hybrid DFT (HSE06) run on MoCuNi2 (I4/mmm) finished: volume = 12 Å³/atom
MS-B86bl run on Fe₅Mn₃ (R32) (remark: doubtful: it relaxed to a cell whose proportions differ from the given one's by over 8%) finished: formation energy = 0.2 eV/atom
hybrid DFT (HSE06) run on InNi₂Zn (P6₃/mmc) finished: calculated band gap = 0.0 eV
hybrid DFT (HSE06) run on La₃O₂S (P3̄m1), at the lattice parameters of La₃N₂S finished: density of states within about 0.2 eV of the Fermi level = 0.358 states/eV per atom
r²SCAN+rVV10+SOC run on Zn₂K₃CsSe₄ (Cm) finished: calculated smallest direct gap = 2.619 eV
rVV10 run on MnTaTe₄ (P2/m) finished: lowest optical phonon at the zone centre (negative if imaginary) = 44.34 cm⁻¹
hybrid DFT (HSE06) run on SnSrO₃ (R3̄c) finished: volume = 13 Å³/atom; vs expt.: SnSrO3 (Pnma): volume = 13.13 Å³/atom (diffraction)
DFT (r2SCAN) run on Pb3In2O5Se (P4/mmm) (remark: without LO-TO splitting) finished: highest zone-center phonon frequency = 678 cm-1
vdW-DF-cx run on Co4N (Pm-3m) finished: lowest optical phonon at the zone centre (negative if imaginary) = 130.7 cm⁻¹
DFT (r2SCAN) run on ZnCdMg₂Se₄ (Pmm2) (remark: doubtful) finished: hole mass (harmonic mean over directions) = 0.480 m_e
DFT (PBEsol) run on KBrCl₂ (R3̄m) finished: volume = 40 Å³/atom
SevenNet-l3i5+D3(BJ) (machine-learned potential) run on dehydroxylated pyrophyllite (Al₂Si₄O₁₁), uniaxially strained by +0.75% along [010] finished: lowest optical phonon at the zone centre (negative if imaginary) = 71.80 cm⁻¹
DFT (r2SCAN) run on Sn₄PbTe₅ (R3̄m) (remark: doubtful) finished: mean electron effective mass = 0.13 m_e
DFT (r2SCAN) run on AlPd₅ (P4/mmm) finished: phonon-limited resistivity at 300 K = 11 μΩ cm
r²SCAN-L run on Al₂Hg₂MgBa (P3̄m1) finished: volume = 25 Å³/atom
mBEEF run on η-Sn₄Au (Ccce) finished: volume = 25 Å³/atom; vs expt.: Sn4Au (Aea2): volume = 24.84 Å³/atom (diffraction)